| Formula | Symmetry | System | Functional | Remark | Result | experimental value |
|---|---|---|---|---|---|---|
| iron platinum boride FePtB2 | Amm2 | - | PET-OMat-S (machine-learned potential) | - | arithmetic mean of the Voigt and Reuss shear moduli 72.79 GPa; Young's modulus E in the Hill approximation 197.7 GPa | - |
| GaBS2 | P-6m2 | - | HSE06@PBE | - | calculated smallest direct gap 3.460 eV | - |
| hafnium tin selenide HfSnSe4 | P-4m2 | at 1 GPa | PBE | - | mean density of states in a window of roughly ±0.2 eV centred on EF 0.208 states/eV per atom | - |
| In3GaSe2S2 | P3m1 | - | PBE+D3(BJ) | - | volume 26.5 Å³ per atom | - |
| zirconium sulfide ZrS2 | P63/mmc | - | PBEsol | doubtful: it includes the strain energy of another functional's geometry | relative total energy (Fm-3m phase taken as zero) -48.16 meV per atom | - |
| Al2PAs | P-4m2 | - | r2SCAN | - | E − E(R3m ordering) -1.465 meV per atom | - |
| hafnium tin oxide HfSn3O8 | P2 | - | PBEsol | - | calculated smallest direct gap 2.309 eV | - |
| cesium rhenium sulfide CsReS4 | I41/amd | - | PBE | - | enthalpy of formation -0.65 eV/atom | - |
| titanium nitride TiN | - | +1% strain applied along the [001] axis | LDA | - | density of states at the Fermi energy 0.395 states/eV per atom; average Fermi velocity 7.500 10⁵ m/s; energy difference ΔE with respect to the unstrained lattice 1.869 meV per atom; σ (uniaxial, tension positive) 6.214 GPa | - |
| Ba3P6N8O6 | P-3 | +3% [1-100]/[11-20] shear strain | MACE-MPA-0 (machine-learned potential) | - | energy difference ΔE with respect to the unstrained lattice 2.639 meV per atom; shear stress 2.113 GPa | - |
| gallium aluminum phosphide Ga5AlP6 | Cm | biaxial ε∥ = +1%, (001) plane | GLLB-SC | - | calculated smallest direct gap 2.558 eV | - |
| Pt | - | - | LAK | - | volume 16.1 Å³ per atom | volume 15.09 Å³/atom (diffraction) |
| V6CoNi intermetallic | Pm-3 | +3% strain along [001], no Poisson relaxation | PBE | - | mean density of states in a window of roughly ±0.2 eV centred on EF 1.069 states/eV per atom | - |
| SnSiGe2 | P3m1 | +2.4% strain applied along the [11-20] axis | PBE | - | energy difference ΔE with respect to the unstrained lattice 4.379 meV per atom; σ (uniaxial, tension positive) 2.184 GPa | - |
| magnesium zinc oxide MgZnO2 | Pm | +2.25% [001]/[010] shear strain | PBEsol | - | energy difference ΔE with respect to the unstrained lattice 0.686 meV per atom; shear stress 0.822 GPa | - |
| 21R-SiC | R3m | +1.5% uniaxial strain along [0001] | PBEsol | - | calculated smallest direct gap 2.836 eV | unstrained SiC (cubic, F-43m): smallest direct gap 6.0 eV (300 K) |
| hafnium titanium nitride HfTiN2 | P4/mmm | biaxial ε∥ = +1%, (001) plane | PBEsol | - | unit-cell parameter a 3.127 angstrom; lattice parameter c 4.341 angstrom; calculated density 9.952 g/cm³; average nearest-neighbor distance 2.171 angstrom; minimum first-shell coordination distance d_min of Hf 2.171 angstrom; maximum distance from Hf to its first-shell neighbors 2.211 angstrom | - |
| vanadium niobium oxide VNbO4 | Pmma | - | HSE06 | - | calculated energy gap 0.00 eV | - |
| Ag5CoSi2O8 | C2 | - | PBE+U | - | volume 14.2 Å³ per atom | - |
| InAl3N4 | P3m1 | -2.4% uniaxial strain along [0001] | PET-OMat-S (machine-learned potential) | without LO-TO splitting | maximum zone-center phonon frequency (no LO-TO splitting) 813 cm-1 | - |
| B2 TiCu | Pm-3m | initialized in the P4/mmm phase | PBE | - | net magnetization 0.43 μB/atom | - |
| MgCdZn2Si2O8 | C2 | ε_biax = -1.5% in the (010) plane, all other strains zero | PBE0@PBE | - | calculated smallest direct gap 5.340 eV | - |
| sodium chromium iron oxide NaCr3Fe2O8 | R-3m | - | PBE+U | - | volume 11.0 Å³ per atom | - |
| MgCd2Se3 | P3m1 | - | LDA | - | volume 27.0 Å³ per atom | - |